Task: estimate the DFT (LDA) result for ScGeSbTe4 [Cmme].
Answer: mean atomic volume 29 Å³ per atom

As measured, Nb (Im-3m) has a volume of 18.56 Å³/atom (diffraction).
Task: estimate the DFT (LDA) result for Nb [Im-3m, No. 229].
Answer: mean atomic volume 17 Å³ per atom

Task: estimate the DFT (r2SCAN) result for platinum cobalt oxide (PtCoO₂) [R-3m, No. 166].
Answer: mean atomic volume 10 Å³ per atom

Task: estimate the DFT-PBE result for SiMoO₅ [Amm2, No. 38].
Answer: mean atomic volume 12 Å³ per atom

Task: estimate the EAM (force field) result for intermetallic WAg [Cmmm, No. 65].
Answer: mean atomic volume 17 Å³ per atom

Task: estimate the rev-vdW-DF2 result for Sn₈C₇Ge [P3m1, No. 156] ((0001) in-plane biaxial strain of +0.8%).
Answer: mean atomic volume 18 Å³ per atom

Measurements on Sb (R-3m) find a volume of 30.21 Å³/atom (299 K, diffraction).
Task: estimate the DFT-PBE result for rhombohedral Sb [R-3m, No. 166].
Answer: mean atomic volume 32 Å³ per atom

Task: estimate the GFN1-xTB (tight binding) result for Ga₄PAs₂Sb [P1, No. 1].
Answer: mean atomic volume 25 Å³ per atom